[r2SCAN meta-GGA] BaIrIn₂ (110) surface [#63], 12.3 Å thick film: E_surf = 0.94 J/m^2
[BEEF-vdW] Bi₃InSe₆ [#36], Cd_In, on 1 of 4 sublattice sites (remark: doubtful: it includes the strain energy of another functional's geometry): ΔE_sub = 0.81 eV
[r2SCAN meta-GGA] artroeite (H₂PbAlO₂F₃), (010)-oriented surface, 11.6 Å thick film (remark: doubtful): calculated lowest direct bandgap = 4.844 eV
[PET-OMAD-S (machine-learned potential)] WC-type TaN, Ba_Ta, on 1 of 18 sublattice sites: ΔE_sub = 6.33 eV
[r²SCAN+D3(BJ)] ScSbSe₃ [#160]: E_f = -1.10 eV/atom
[r2SCAN meta-GGA] B2NP [Pmn21]: harmonic mean of the directional hole effective masses = 0.349 mₑ
[SevenNet-l3i5 (machine-learned potential)] NiV₂Se₄ (010) surface [#12], 6.7 Å thick film: E_surf = 0.42 J/m^2
[r²SCANh] Hg₃Zn₃SeTe₅ [#6], Au_Hg (site 3 of 3), on 1 of 6 sublattice sites (remark: doubtful): M_tot per cell = 0.000 Bohr magnetons, largest atomic spin magnetic moment = 0.000 Bohr magnetons
[r2SCAN meta-GGA] La₃BiO [#166], W_Bi, on 1 of 7 sublattice sites: cell length a = 7.156 angstrom, lattice constant c = 8.794 angstrom, ⟨d_NN⟩ (dopant site, 12-fold coordination) = 3.444 angstrom, volume change per atom = -0.363 %
[r2SCAN meta-GGA] ErV2Ga4 [I4/mmm], (101) surface, 4.0 Å film: E_vac − E_F = 4.74 eV
[PET-OMat-S (machine-learned potential)] BaAg₃Sn [#107], Cd_Ag (5-fold site), on 1 of 15 sublattice sites: ΔE_sub = -0.13 eV
[r²SCAN+D3(BJ)] NbSe₂ [#194], As_Nb (site 1 of 2), on 1 of 12 sublattice sites: cell length a = 3.511 angstrom, lattice constant c = 24.72 angstrom, ⟨d_NN⟩ (dopant site, 6-fold coordination) = 2.592 angstrom, volume change per atom = 1.317 %
[r2SCAN meta-GGA] C-type Lu₂Si₂O₇, Hf_Lu, on 1 of 6 sublattice sites: calculated maximum gap around the Fermi energy = 4.633 eV, calculated energy gap between occupied and unoccupied states = 0.341 eV; vs observed: undoped Lu2Si2O7 (C2/m): optical gap = 7.15 eV (10 K, exciton peak in synchrotron VUV luminescence excitation)
[HSE06 hybrid DFT] half-Heusler ZrIrAs [F-43m], neutral As-on-Zr antisite, 48-atom cell, from the pure elements (remark: doubtful: it includes the strain energy of another functional's geometry): E_form = 3.07 eV
[SCAN] RbSn₂Cl₅ [#140] (remark: doubtful: it includes the strain energy of another functional's geometry): E_f = -1.45 eV/atom
[DFT-LDA] Ba₂CPNBr₂ [#8]: V/N = 28.2 Å3/atom
[SOGGA] Zr₈Bi (001) surface [#139], 8.4 Å thick film: electronic density of states near the Fermi level (within about 0.2 eV) = 1.583 states/eV per atom
[WC] LiVF₄ (100) surface [#65], 9.6 Å thick film: E_vac − E_F = 6.89 eV
[DFT (PBEsol)] Pt3Ni [R-3m], (11-20) surface, 5.4 Å film: electronic density of states near the Fermi level (within about 0.2 eV) = 2.042 states/eV per atom, degree of spin polarisation around E_F = -27.35 %, largest atomic spin magnetic moment = 0.862 Bohr magnetons
[r2SCAN meta-GGA] Cd7S3SeTe3 [R3m], neutral Te vacancy (site 3 of 3), 42-atom cell: mean radial displacement of the defect's first coordination shell (positive outward) = -0.393 angstrom, maximum displacement of a host atom from its unrelaxed position = 0.692 angstrom
[r2SCAN meta-GGA] Nb4VGa3 [I4/mcm]: cell length a = 10.18 angstrom, lattice constant c = 4.997 angstrom, crystallographic density D_x = 8.100 g/cm³, avg. NN distance r_NN = 2.623 angstrom, minimum distance between any two atoms = 2.499 angstrom
[r2SCAN meta-GGA] Ti₄Ga₂CN [#164], Pb_Ti (next to 3 C), on 1 of 16 sublattice sites: electronic density of states near the Fermi level (within about 0.4 eV) = 0.405 states/eV per atom
[r2SCAN meta-GGA] MgCN₂ (112̄0) surface [#194], 6.5 Å thick film: ionisation energy = 5.67 eV
[r²SCAN+D3(BJ)] TaNb₂MoS₈ [#25], V_Nb⁰ (site 1 of 2), 24 atoms/cell: mean radial displacement of the defect's first coordination shell (positive outward) = 0.060 angstrom, maximum displacement of a host atom from its unrelaxed position = 0.118 angstrom